Calculated properties

ReB2-type RuB2(10-10), 7.5 Å film by r2SCAN meta-GGA -> computed band gap 0.00 eV [observed: bulk RuB2 (orthorhombic layered, puckered boron honeycomb, Pmmn): band gap 0 eV (metallic, no gap)]
MgNi4Zn in F-43m, neutral Ni-on-Zn antisite, 24-atom cell by DFT (PBEsol) -> density of states within about 0.4 eV of the Fermi level 1.050 states/eV per atom
orthorhombic Ni1 Pt2 Ta1(100) in No. 59, 6.6 Å film by BLYP (remark: doubtful: it includes the strain energy of another functional's geometry) -> surface energy 1.50 J/m2
As1 Bi1 Hg1, (11-20) surface slab, about 8 Å thick, with Zn for the outermost Hg by DFT (PBEsol) -> mean distance to the nearest neighbour 2.660 Å, height between the outermost atoms 6.600 Å, distance from a replaced site to the nearest atom of the rest of the film 2.670 Å
trigonal Hg3 S5 Se3 Zn5 in No. 156, neutral Se(i), 48-atom cell, from the pure elements by PET-OMat-S (machine-learned potential) -> formation energy 1.16 eV
hexagonal Ge1 Hf1 Ir1(11-20) in No. 186, 10.6 Å film by DFT-LDA (remark: doubtful: the cells may differ in a second way, such as a distortion that only some of them made, so their differences needn't come from the stated change) -> work function 4.64 eV
monoclinic S1 Sc1 Se1 in No. 12 by PET-MAD-S 1.6 (machine-learned potential) (remark: without LO-TO splitting) -> highest zone-center phonon 304 cm-1
orthorhombic Pb6 S5 Se1 in No. 47, As(S) (site 3 of 3), 1 in 10 by N12 (remark: doubtful: it includes the strain energy of another functional's geometry) -> substitution energy 1.68 eV
hexagonal Au1 Ga1 Sc1(11-20) in No. 194, 6.6 Å film by DFT (PBEsol) -> work function 4.50 eV
tetragonal In1 Nb2 Ru3(110) in No. 123, 9.0 Å film by PET-OMAD-S (machine-learned potential) -> surface energy 1.84 J/m2
orthorhombic Ru1 Ti2(010) in No. 63, 19.8 Å film by r2SCAN+D3(BJ)-ATM -> surface energy 2.81 J/m2
Ta2N in P-31m, Sr substituting for Ta, 1 in 18 by DFT (PBEsol) -> density of states within about 0.4 eV of the Fermi level 0.329 states/eV per atom
rhombohedral F6 Mg1 Pd1 in No. 148, Na(Mg), 1 in 4 by r2SCANh -> computed widest gap near the Fermi level 2.684 eV, computed gap between filled and empty levels 0.000 eV, net spin moment of the cell 1 μB, largest spin moment on one atom 0.128 μB
tetragonal Fe1 Hf2 In1(110) in No. 123, 8.6 Å film by WC -> work function 3.90 eV
monoclinic Cd1 Mg1 O6 Zn4 in No. 6, neutral V(O) (site 5 of 6), 24-atom cell, from the pure elements by DFT (PBEsol) -> formation energy 4.31 eV
monoclinic Ir1 O5 Sr1 Zn1 in No. 15, Cu(Zn), 1 in 4 by DFT (PBEsol) -> density of states within about 0.4 eV of the Fermi level 0.638 states/eV per atom, spin polarisation near the Fermi level 1.12 %, net spin moment of the cell 3.9 μB, largest spin moment on one atom 0.377 μB